First-principles data

Within GGA-PBEsol, MgZn2S3 [P3m1, #156] is found to have a mean atomic volume of 20 Å³/atom.
Within PET-OMat-S+D3(BJ) (machine-learned potential), Ga3PAsSb [Imm2, #44] is found to have a mean atomic volume of 24 Å³/atom.
Hg2PCl [P3m1, #156] was studied in PBE+D4, where its mean atomic volume equals 29 Å³/atom.
GePb5 [I-4m2, #119] (at a pressure of 1 GPa) was studied in GGA-PBEsol, where its mean atomic volume equals 37 Å³/atom.
Within MACE-MPA-0 (machine-learned potential), Hg2SnSe2Te [P3m1, #156] (at a pressure of 1.5 GPa) is found to have a mean atomic volume of 26 Å³/atom.
ordered Zn0.25Cd0.75O [P-43m, #215] ((111) plane strained biaxially by +1%) was studied in DFT-LDA, where its mean atomic volume equals 15 Å³/atom.
Within PET-OMAD-S (machine-learned potential), zinc-blende SiGe [F-43m] (+2.4% biaxial strain in the (110) plane) is found to have a mean atomic volume of 22 Å³/atom.
Within GGA-PBEsol, costibite cobalt antimony sulfide (at a pressure of 7.5 GPa) is found to have a mean atomic volume of 16 Å³/atom. Measurements on CoSbS (Pmn21) at ambient pressure find a volume of 17.15 Å³/atom (diffraction).
A-type scandium oxide was studied in MACE-MPA-0 (machine-learned potential), where its mean atomic volume equals 11 Å³/atom. Experiment gives Sc2O3 (Ia-3) a volume of 11.80 Å³/atom (diffraction).
Within optB88-vdW, Zr2NTe [P4/mmm, #123] is found to have a mean atomic volume of 20 Å³/atom.
Within GGA-PBE, MnNiV2O7 [C2, #5] (remark: not the ground state) is found to have a mean atomic volume of 12 Å³/atom.
Fe4Co3Pt [P4/mmm] was studied in EAM (force field) (remark: doubtful: it relaxed to a cell whose proportions differ from the given one's by over 8%), where its mean atomic volume equals 11 Å³/atom.
B2 LuAu [Pm-3m, #221] was studied in GGA-PBEsol, where its mean atomic volume equals 21 Å³/atom. When it is measured, the volume is 21.35 Å³/atom (diffraction).
PtNi3Al4 [R3] was studied in GGA-PBEsol, where its mean atomic volume equals 13 Å³/atom.
Mg2CuGeO4 [Cm, #8] was studied in GGA-PBE, where its mean atomic volume equals 11 Å³/atom.
ordered Ba0.5Sr0.5Zr0.5Ti0.5O3 [Pmmm, #47] was studied in GGA-PBEsol, where its mean atomic volume equals 13 Å³/atom.
B2 NiMn [Pm-3m] was studied in r²SCAN, where its mean atomic volume equals 12 Å³/atom. Experimentally, NiMn (Pm-3m) has a volume of 13.23 Å³/atom (diffraction).
wurtzite GaN [P63mc] (-2% uniaxial strain along [0001]) was studied in Stillinger-Weber (force field), where its mean atomic volume equals 11 Å³/atom. As measured, unstrained GaN (P63mc) has a volume of 11.52 Å³/atom (diffraction).
Mn4Ni3Pd [Im-3m] was studied in CHGNet 0.3.0 (machine-learned potential), where its mean atomic volume equals 13 Å³/atom.
Within r²SCAN, forsterite (magnesium orthosilicate) is found to have a mean atomic volume of 10 Å³/atom. When it is measured, the volume is 10.34 Å³/atom (diffraction).
Within GGA-PBE, HfZrO4 [P-4m2] (+2% uniaxial strain along [110]) is found to have a mean atomic volume of 12 Å³/atom.
Within SevenNet-l3i5 (machine-learned potential), K5AgS3 [P-62m, #189] is found to have a mean atomic volume of 34 Å³/atom.
Hf3CN2 [P-3m1, #164] was studied in PET-OMat-S (machine-learned potential), where its mean atomic volume equals 12 Å³/atom.
Within WC, IrPdGe [P4/nmm] is found to have a mean atomic volume of 15 Å³/atom.